Compound, Symmetry, Functional, V/N [Å3/atom], measured
CoPt3Pd8Ni4, "R3m, no. 160", EAM (force field), 13.8, -
hcp Zn, P63/mmc, DFT-PBE, 15.0, volume = 15.21 Å³/atom (diffraction)
InAl2N3, Pm, DFT-PBE, 12.3, -
SnSiGe2, I-42d, DFT-PBEsol, 24.6, -
wurtzite indium(III) arsenide, -, MACE-MPA-0 (machine-learned potential), 29.7, InAs (F-43m): volume = 27.79 Å³/atom (diffraction)
CsH2AsO4, P21/m, DFT-PBEsol, 15.6, CsH2AsO4 (Fdd2): volume = 15.72 Å³/atom (diffraction)
Nb2C (niobium subcarbide), "P-3m1, no. 164", DFT-PBE, 14.1, -
Mg2Zn3CdO6, "Cm, no. 8", DFT (r2SCAN), 12.5, -
cubic cesium lead trichloride, "Pm-3m, no. 221", PBE+D3(BJ), 36.2, volume = 35.22 Å³/atom (diffraction)
Pt2Ag2MgPb, Imm2, MACE-MPA-0 (machine-learned potential), 19.6, -
MnPdGe, "P-62m, no. 189", DFT (r2SCAN), 15.0, volume = 15.17 Å³/atom (diffraction)
beta-H2NiO2, -, DFT (LDA), 6.8, "volume = 7.80 Å³/atom (293 K, diffraction)"
CdAg3, Pm-3m, vdW-DF-C09, 17.4, -
MnP-type PtGe, Pnma, DFT (LDA), 16.0, volume = 16.14 Å³/atom (diffraction)
ZrMoS4, "Pmmn, no. 59", DFT (LDA), 18.5, -
Sr2Pd4As2BiP, P4mm, DFT-PBE, 21.4, -